DFT results

crystal, symmetry, system, expt., functional, remark, cell volume per atom [Å3/atom]
Pb3HgTe4, P1, P1 order with 46% unlike pairs, -, GFN1-xTB (tight binding), doubtful, 29.5
Cd₂Hg₂SSe₂Te, "Amm2, orthorhombic", -, -, Stillinger-Weber (force field), -, 28.5
Hf₂MoSnTe₆S₂, "P2/m, monoclinic", -, -, rev-vdW-DF2, -, 28.2
InGa₆As₃Sb₄, "R3m, rhombohedral", "(0001) biaxial strain, ε = -3%", -, SevenNet-l3i5+D3(BJ) (machine-learned potential), -, 25.7
3R-Nb₂CS₂, -, uniaxial strain ε = -0.8% along [112̄0], unstrained Nb2CS2 (R-3m): volume 15.76 Å³/atom (diffraction), rev-vdW-DF2, -, 15.7
GaBN2, P-6m2, at 1 GPa, -, r²SCAN+D4, -, 12.2
MgGaAlS₃Se, "Cc, monoclinic", -, -, HSE, -, 23.1
Zn₂Si₂As₃P, "C2, monoclinic", -, -, GGA-PBEsol, -, 20.7
Sn4Zn3PbSe2Te6, Pm, -, -, PET-OMAD-S (machine-learned potential), -, 28.8
CsRbAg2Br6, I-4m2, -, -, PET-OMat-S (machine-learned potential), "doubtful: the cells may differ in a second way, such as a distortion that only some of them made, so their differences needn't come from the stated change", 34.2
InGa3Sb2As2, R3m, at 8 GPa, -, GGA-PBEsol, -, 24.2
MgCu₂TiS₄, "I4̄, tetragonal", -, -, MS2, -, 19.7
TaZrCN, "R3̄m, rhombohedral", -, -, GGA-PBEsol, -, 11.5
antifluorite rubidium oxide, -, at 0.5 GPa, Rb2O (Fm-3m) at ambient pressure: volume 25.52 Å³/atom (diffraction), SCAN, -, 25.0
Ti3Si, Cmcm, -, -, PET-OMat-S (machine-learned potential), -, 15.6
TaIr, "Pm3̄m, cubic", -, TaIr (Pmma): volume 15.47 Å³/atom (diffraction), r²SCAN, -, 16.3
double perovskite tricalcium tungstate, -, at 4.5 GPa, Ca3WO6 (P21/c) at ambient pressure: volume 12.91 Å³/atom (diffraction), GGA-PBEsol, -, 12.3
GaAl2B2Sb5, R3m, at 4 GPa, -, r²SCAN-L, -, 23.4
CaInSn, "P6₃/mmc, hexagonal", -, -, r²SCAN, -, 27.0
Ru₂RhAl, "P4/mmm, tetragonal", -, -, GGA-PBEsol, -, 13.5
CdZn₂O₃, "P3m1, trigonal", -, -, GGA-PBEsol, -, 13.2
In₂ZrSe₃, "P2₁/m, monoclinic", "(010) biaxial strain, ε = +2.4%", -, rev-vdW-DF2, -, 28.3
Ta₅VAg₂, "P4̄m2, tetragonal", -, -, GGA-PBEsol, -, 16.9
BeCo₂Si, "P4/mmm, tetragonal", -, -, GGA-PBEsol, -, 9.3